Calculated properties

GaBPSb (space group P3m1), at 6 GPa; DFT (PBEsol); volume: 17.9 Å3/atom
AgAl (space group P4/nmm); EAM (force field); volume: 16.7 Å3/atom [experiment: AgAl (R-3m): volume 17.18 Å³/atom (diffraction)]
rock-salt CdS (space group Fm-3m); TPSS; volume: 20.6 Å3/atom [experiment: CdS (F-43m): volume 24.81 Å³/atom (diffraction)]
magnesium oxide (space group Fm-3m), ε_biax = +2.4% in the (001) plane; r2SCAN+D3(BJ); volume: 9.4 Å3/atom [experiment: unstrained MgO (Fm-3m): volume 9.35 Å³/atom (300 K, diffraction)]
BeZn2S2Se (space group P3m1), +1.5% biaxial strain in the (0001) plane; PET-OMat-S (machine-learned potential); volume: 19.8 Å3/atom
B2 CuPd, under an applied pressure of 5 GPa; DFT (PBEsol); volume: 12.7 Å3/atom [experiment: CuPd (Pm-3m) at ambient pressure: volume 13.34 Å³/atom (diffraction)]
Cd4Te3S (space group Cm); PET-OMAD-S (machine-learned potential); volume: 31.7 Å3/atom
3C-SiC (space group F-43m), at 8 GPa; GFN1-xTB (tight binding); volume: 10.9 Å3/atom [experiment: SiC (F-43m) at ambient pressure: volume 10.35 Å³/atom (diffraction)]
antifluorite Na2S (space group Fm-3m), at 4 GPa; PET-MAD-S 1.6 (machine-learned potential); volume: 20.6 Å3/atom [experiment: Na2S (Fm-3m) at ambient pressure: volume 23.39 Å³/atom (diffraction)]
zincblende zinc oxide, under an applied pressure of 15 GPa; PET-OMat-S+D3(BJ) (machine-learned potential); volume: 11.1 Å3/atom [experiment: ZnO (P63mc) at ambient pressure: volume 11.80 Å³/atom (diffraction)]
Na2Au (space group I4/mcm); DFT (PBEsol); volume: 24.6 Å3/atom [experiment: volume 25.31 Å³/atom (diffraction)]
SnGaSrH (space group P3m1); CHGNet 0.3.0 (machine-learned potential); volume: 22.6 Å3/atom [experiment: volume 22.59 Å³/atom (diffraction)]
wurtzite magnesium selenide (space group P6_3mc); DFT (PBE); volume: 26.9 Å3/atom
purple gold (AuAl2); RPBE+D3; volume: 18.1 Å3/atom [experiment: volume 18.00 Å³/atom (diffraction)]
antiperovskite Sc3BIn (space group Pm-3m); DFT (PBEsol); volume: 20.0 Å3/atom [experiment: volume 18.96 Å³/atom (diffraction)]
BaSrMg4Sb4 (space group C2/m); PET-OMAD-S (machine-learned potential); volume: 30.6 Å3/atom
orthorhombic iron diselenide, ε_biax = +1.2% in the (100) plane; WC; volume: 16.2 Å3/atom [experiment: unstrained FeSe2 (Pnnm): volume 16.61 Å³/atom (diffraction)]
ordered Sc0.5Al0.5N (space group R-3m), ε_biax = -1.6% in the (0001) plane; DFT (PBEsol); volume: 9.5 Å3/atom
zincblende cadmium selenide (space group F-43m), under an applied pressure of 3 GPa; PBE+D3; volume: 27.4 Å3/atom [experiment: CdSe (P63mc) at ambient pressure: volume 28.05 Å³/atom (diffraction)]
lutetium nickel borocarbide (space group I4/mmm); DFT (PBEsol); volume: 10.3 Å3/atom
perovskite potassium magnesium fluoride (space group Pm-3m); PBEsol+D3(BJ); volume: 12.4 Å3/atom [experiment: volume 12.67 Å³/atom (diffraction)]
ordered AlP0.5As0.5 (space group I-42d); GFN1-xTB (tight binding); volume: 21.4 Å3/atom
rocksalt cadmium telluride (space group Fm-3m); revTPSS; volume: 27.6 Å3/atom [experiment: CdTe (F-43m): volume 34.01 Å³/atom (diffraction)]
m-zirconia, under an applied pressure of 3 GPa; DFT (PBEsol); volume: 11.4 Å3/atom [experiment: ZrO2 (P21/c) at ambient pressure: volume 11.70 Å³/atom (diffraction)]